PET-MAD-S 1.6 (machine-learned potential) predicts that Rb3BAs2 (space group C2/c) (at 4.5 GPa) (remark: without LO-TO splitting) has a highest phonon wavenumber at q = 0 (without LO–TO splitting) of 1062 1/cm. GGA-PBEsol predicts that NiPd2IrGe2 (space group P-4m2) (remark: without LO-TO splitting) has a highest phonon wavenumber at q = 0 (without LO–TO splitting) of 281 1/cm. LDA predicts that ZrAg2KCsS4 (space group P2) (remark: doubtful) has a hole conductivity effective mass (directional harmonic mean) of 0.777 m0. r²SCAN gives InBa2O3Cl (space group P4/nmm) (remark: without LO-TO splitting) a highest phonon wavenumber at q = 0 (without LO–TO splitting) of 575 1/cm. r²SCAN gives aluminum nitride (space group F-43m) (+3.6% shear strain between [001] and [110]) (remark: without LO-TO splitting) a highest phonon wavenumber at q = 0 (without LO–TO splitting) of 678 1/cm. In the lab, AlN (F-43m) shows a highest zone-centre phonon of 646 cm⁻¹ (film, infrared spectroscopic ellipsometry). GGA-PBEsol predicts that Sr2CdSn3 (space group Cm) (remark: without LO-TO splitting) has a highest phonon wavenumber at q = 0 (without LO–TO splitting) of 138 1/cm. RPA@r2SCAN gives FeMnB2 (space group Imm2) (remark: doubtful: it includes the strain energy of another functional's geometry) an enthalpy of formation of -0.1 eV per atom. HSE predicts that MoTaNb2 (space group Pmmm) (on the lattice of Nb2WMo) has an average DOS within approximately ±0.2 eV of the Fermi level of 0.879 states/eV per atom and an average Fermi velocity of 6.986 10⁵ m/s. SOGGA predicts that BiAuCa2 (space group Fm-3m) (-1.5% biaxial strain in the (001) plane) has an energy difference ΔE with respect to the unstrained lattice of 4.050 meV/atom and a half-trace of the in-plane stress tensor (compression negative) of -1.617 GPa. vdW-DF-cx gives W3NbSe7Te (space group P3m1) an atomic volume of 21 Å³/atom. PET-OMAD-S (machine-learned potential) predicts that AlIn2Sc2N5 (space group R-3m) has an elastic stiffness constant C44 of 97.61 GPa, a Poisson's ratio (Voigt–Reuss–Hill average) of 0.258, an aggregate compressional wave velocity V_P of 7.455 km s⁻¹, a polycrystalline shear wave velocity of 4.260 km s⁻¹ and a Debye temperature from elastic wave velocities of 630.9 K. GGA-PBEsol predicts that Ge5SSeTe3 (space group Cm) has an atomic volume of 24 Å³/atom. HSE gives Bi2Cs2O5 (space group P1) a calculated band gap of 2.6 eV. GGA-PBEsol predicts that HgZn2Ge3As6 (space group C2) has a Debye temperature from elastic wave velocities of 263.2 K. r²SCAN gives GaAgBa2 (space group R3m) an average DOS within approximately ±0.2 eV of the Fermi level of 0.685 states/eV per atom. TPSS gives Si3C (space group Imm2) (-1.5% biaxial strain in the (001) plane) an average DOS within approximately ±0.2 eV of the Fermi level of 0.156 states/eV per atom. HISS predicts that HfScS (space group P4/nmm) has an atomic volume of 20 Å³/atom. TASK gives Zn2HgMgTe4 (space group P3m1) (-3% biaxial strain in the (0001) plane) a calculated band gap of 1.5 eV. r²SCAN predicts that Ga2ScLa (space group Cmmm) has an average DOS within approximately ±0.4 eV of the Fermi level of 0.581 states/eV per atom. LDA predicts that SnSi3 (space group Cm) (+3% biaxial strain in the (001) plane, other dimensions held) has a calculated direct band gap of 0.485 eV. r²SCAN gives Cu2HgSiSeS2Te (space group Cm) (-1% uniaxial strain along [100]) an atomic volume of 22 Å³/atom. HSE gives Al6RhRu5 (space group P4/mmm) a calculated band gap of 0.0 eV. MS2 gives rock salt scandium phosphide an atomic volume of 19 Å³/atom. In the lab, it shows a volume of 18.74 Å³/atom (diffraction). GGA-PBEsol gives Ti2TaC (space group P63/mmc) (remark: doubtful: the cell is unstable against strain in DFT) an elastic stiffness constant C11 of -189.5 GPa, an elastic stiffness constant C12 of 660.0 GPa, an elastic stiffness constant C13 of 86.98 GPa, an elastic stiffness constant C33 of 296.9 GPa and an elastic stiffness constant C44 of 13.80 GPa.